Calculated properties

r2SCAN predicts that a P atom occupying a Ge lattice site in half-Heusler VCoGe (1/8 substitution) has a net spin moment of the cell of 0.969 μB and a largest spin moment on one atom of 0.987 μB.
r²SCAN+SOC gives Br1 Cl3 Cs2 I2 Ta1 in Fmm2 (remark: doubtful: a missing or small moment may come from starting with too little spin, or none) a density of states within about 0.4 eV of the Fermi level of 0.618 states/eV per atom.
r²SCAN+D3(BJ)-ATM gives Br16 Ca3 Ge3 Na6 Se2 in P1 (far configuration) an interaction energy of the pair (negative for attraction) of -0.045 eV.
SevenNet-0 (machine-learned potential) predicts that Ca substituting for Mg in MgYSn2 in P4/mmm (1 in 8) has a substitution energy of -0.77 eV.
HSE06 predicts that the (110) surface of As1 In2 Sb1 in I-42d (t_film = 6.7 Å) has a calculated band gap of 0.81 eV. In the lab, InAs0.50Sb0.50 (alloy, zinc blende, F-43m) shows a band gap of 0.11 eV (film, 5 K, magneto-infrared transmission).
HSE06 predicts that an Ag atom occupying a Fe lattice site in L12 FePd₃ (1/8 substitution) (remark: doubtful) has a net spin moment of the cell of 33.17 μB.
r²SCAN+D3(BJ) predicts that Se substituting for S (site 2 of 4) in VSn2NbS8 in P2/m (1 in 16) has a density of states within about 0.4 eV of the Fermi level of 0.179 states/eV per atom, a spin polarisation near the Fermi level of 77.68 %, a net spin moment of the cell of 3.998 μB and a largest spin moment on one atom of 1.624 μB.
r2SCAN predicts that Co6 Ge5 Mn6 W1 in P-62m (far configuration) (remark: doubtful: the cell, or its vacuum, may be too small for this result) has a net spin moment of the cell of 41.64 μB.
MACE-MPA-0 (machine-learned potential) predicts that Na substituting for Mg in Mg3N2 in Ia-3 (1 in 24) has a substitution energy of 2.69 eV.
r2SCAN predicts that W substituting for Nb in Hf4NbC5 in I4/m (1 in 4) has a density of states within about 0.4 eV of the Fermi level of 0.217 states/eV per atom.
PET-OMat-S (machine-learned potential) gives the neutral Al vacancy in Al3 Ba1 Mn1 in Pm-3m (40-atom cell, μi = μi(pure element)) a defect formation energy of 2.56 eV.
r2SCAN gives the neutral La vacancy in La2 Mg1 Ni3 Sb4 in P-4m2 (30-atom cell, μi = μi(pure element)) a defect formation energy of 3.40 eV.
HSE06 predicts that Fe5 Sc1 Ta4 in P4/mmm has a net moment of 0.32 μB per atom.
AM05 gives a neutral Ag-on-Al antisite in Ca5Ag2Al in Fmmm (32-atom cell) a density of states within about 0.4 eV of the Fermi level of 0.695 states/eV per atom.
r2SCAN predicts that the neutral H vacancy (6-fold site) in Cs3 H5 Pd1 in P4/mbm (36-atom cell, μi = μi(pure element)) has a defect formation energy of 1.00 eV.
r2SCAN gives the (100) surface of Ca1 Ga2 Ru1 in Pnma (t_film = 3.7 Å) a surface energy of 1.27 J/m².